Computed values

Crystal; Space group; Case; Method; Remark; Result; observed
Sc2MoN2O2; P-6m2; -; PBEsol; -; electronic DOS in a window of about ±0.2 eV centered on the Fermi energy 0.388 states/eV per atom; -
tetragonal NiRu; P4/mmm, tetragonal; -; PBE; -; "electronic DOS in a window of about ±0.2 eV centered on the Fermi energy 1.376 states/eV per atom; Fermi-surface average of vF 3.734 10⁵ m/s; directionally averaged bare plasma frequency 7.291 eV; bare in-plane plasma frequency ωp,ab 7.490 eV; c-axis unscreened plasma energy 6.875 eV; direction-averaged ρλ 4.460 10⁻¹⁶ Ω m²"; -
AgGaSeTe; P3m1; -1.6% uniaxial strain along [0001]; PBE+D3; -; "electronic DOS in a window of about ±0.2 eV centered on the Fermi energy 0.356 states/eV per atom; Fermi-surface average of vF 6.308 10⁵ m/s"; -
cubic Ni4N; Pm-3m, cubic; under biaxial strain of -1% in the (110) plane; LDA (VWN); -; "electronic DOS in a window of about ±0.2 eV centered on the Fermi energy 1.565 states/eV per atom; spin polarisation near the Fermi level -37.53 %; max. atomic spin moment ms 0.574 Bohr magnetons"; -
tetragonal SrPd2Sb2; I4/mmm, tetragonal; pressurized to 8 GPa; PBE; -; electronic DOS in a window of about ±0.2 eV centered on the Fermi energy 0.365 states/eV per atom; -
NbN; Fm-3m; -; RPBE; -; electronic DOS in a window of about ±0.2 eV centered on the Fermi energy 0.516 states/eV per atom; -
PdNi3GeSi3; Pm; +1% biaxial strain in the (100) plane; WC; -; electronic DOS in a window of about ±0.2 eV centered on the Fermi energy 0.295 states/eV per atom; -
orthorhombic TiVGe2Si2; F222, orthorhombic; -; LDA; -; electronic DOS in a window of about ±0.2 eV centered on the Fermi energy 0.369 states/eV per atom; -
orthorhombic HfNbSiGe; Pmm2, orthorhombic; -; PBE; -; electronic DOS in a window of about ±0.2 eV centered on the Fermi energy 0.518 states/eV per atom; -
orthorhombic PdNiGe2; Pmn2_1, orthorhombic; -; LDA; -; electronic DOS in a window of about ±0.2 eV centered on the Fermi energy 0.271 states/eV per atom; -
trigonal AuCuSn2; P-3m1, trigonal; +1.5% axial strain in the [1-100] direction; r2SCAN; doubtful: the k-mesh, or the interpolation on it, may be too coarse; "electronic DOS in a window of about ±0.2 eV centered on the Fermi energy 0.320 states/eV per atom; Fermi-surface average of vF 11.56 10⁵ m/s"; -
HgPbBi2; P3m1; -; PBEsol; -; electronic DOS in a window of about ±0.2 eV centered on the Fermi energy 0.331 states/eV per atom; -
orthorhombic ordered Hf0.8Ti0.2C; Immm, orthorhombic; under biaxial strain of +1.6% in the (100) plane; r2SCAN; -; "electronic DOS in a window of about ±0.2 eV centered on the Fermi energy 0.126 states/eV per atom; elastic strain energy 10.73 meV/atom; mean in-plane normal stress in the tension-positive convention 8.786 GPa"; -
Hf3ZrC3N; Pmmm; -; revPBE; -; electronic DOS in a window of about ±0.2 eV centered on the Fermi energy 0.178 states/eV per atom; -
Cd3S2Se; I4/mmm; -; LDA; doubtful; electronic DOS in a window of about ±0.2 eV centered on the Fermi energy 0.133 states/eV per atom; -
cubic VZn3; Pm-3m, cubic; under biaxial strain of -1.5% in the (001) plane; PBE; -; "electronic DOS in a window of about ±0.2 eV centered on the Fermi energy 0.495 states/eV per atom; Fermi-surface average of vF 3.576 10⁵ m/s; elastic strain energy 3.670 meV/atom; mean in-plane normal stress in the tension-positive convention -3.014 GPa"; -
tetragonal TiTaAgCu2; I4mm, tetragonal; -; rev-vdW-DF2; -; electronic DOS in a window of about ±0.2 eV centered on the Fermi energy 1.001 states/eV per atom; -
ilmenite TiFeO3; R-3, rhombohedral; [1-100]–[0001] shear strain: +2.25%; PBE; -; "electronic DOS in a window of about ±0.2 eV centered on the Fermi energy 0.379 states/eV per atom; spin polarisation near the Fermi level -100 %; max. atomic spin moment ms 3.611 Bohr magnetons"; unstrained TiFeO3 (ilmenite, R-3): ordered moment = 4 μB (for Fe)
monoclinic AgGaSSe; Pm, monoclinic; -; PBEsol+D3; -; electronic DOS in a window of about ±0.2 eV centered on the Fermi energy 0.349 states/eV per atom; -
rhombohedral Sb; R-3m; -; PBE; doubtful; electronic DOS in a window of about ±0.2 eV centered on the Fermi energy 0.087 states/eV per atom; -
monoclinic HfZr3C2N2; Cm, monoclinic; under biaxial strain of -4.5% in the (001) plane; WC; doubtful: the k-mesh, or the interpolation on it, may be too coarse; electronic DOS in a window of about ±0.2 eV centered on the Fermi energy 0.248 states/eV per atom; -
cubic Nb2Cd3Bi4; P-43m, cubic; -; PBEsol; -; electronic DOS in a window of about ±0.2 eV centered on the Fermi energy 0.811 states/eV per atom; -
hexagonal CoTe; P6_3/mmc, hexagonal; pressurized to 1 GPa; r2SCAN; -; "electronic DOS in a window of about ±0.2 eV centered on the Fermi energy 0.666 states/eV per atom; Fermi-surface average of vF 3.953 10⁵ m/s"; -
tetragonal InGeSbTe4; I-4m2, tetragonal; -; r2SCAN; -; electronic DOS in a window of about ±0.2 eV centered on the Fermi energy 0.311 states/eV per atom; -
hexagonal TiGe; P6_3/mmc, hexagonal; -; PBE; doubtful; electronic DOS in a window of about ±0.2 eV centered on the Fermi energy 0.443 states/eV per atom; -
tetragonal ordered CdS0.5Se0.5; P4/mmm, tetragonal; initial space group P4/mmm; PBEsol; doubtful; electronic DOS in a window of about ±0.2 eV centered on the Fermi energy 0.128 states/eV per atom; -
orthorhombic CoNiB; Ima2, orthorhombic; under biaxial strain of -1.5% in the (001) plane; PBE; -; "electronic DOS in a window of about ±0.2 eV centered on the Fermi energy 1.040 states/eV per atom; spin polarisation near the Fermi level -37.91 %; max. atomic spin moment ms 0.491 Bohr magnetons; elastic strain energy 4.897 meV/atom; mean in-plane normal stress in the tension-positive convention -6.054 GPa"; -
1T-TiSe2; -; under biaxial strain of -0.5% in the (0001) plane; vdW-DF-cx; -; "electronic DOS in a window of about ±0.2 eV centered on the Fermi energy 0.287 states/eV per atom; Fermi-surface average of vF 3.816 10⁵ m/s; elastic strain energy 0.542 meV/atom; mean in-plane normal stress in the tension-positive convention -0.713 GPa"; -
trigonal HfTiVN3; P3m1, trigonal; -; PBEsol; doubtful; electronic DOS in a window of about ±0.2 eV centered on the Fermi energy 0.506 states/eV per atom; -
face-centered cubic Ag; -; -; revPBE; -; "electronic DOS in a window of about ±0.2 eV centered on the Fermi energy 0.281 states/eV per atom; Fermi-surface average of vF 13.79 10⁵ m/s"; -
cubic Nb; Fm-3m, cubic; -; LDA; -; "electronic DOS in a window of about ±0.2 eV centered on the Fermi energy 1.515 states/eV per atom; Fermi-surface average of vF 5.137 10⁵ m/s"; -
fcc Co; -; -; PBEsol; -; "electronic DOS in a window of about ±0.2 eV centered on the Fermi energy 1.120 states/eV per atom; Fermi-surface average of vF 3.883 10⁵ m/s; spin polarisation near the Fermi level -73.27 %; VRH shear modulus G 118.2 GPa; Young's modulus (Voigt–Reuss–Hill average) 304.5 GPa; elastic stiffness coefficient c11 334.3 GPa"; "Young's modulus = 199.7 GPa (β (fcc), 298 K), C11 = 225 GPa (298 K); Co (P63/mmc): shear modulus = 75 GPa"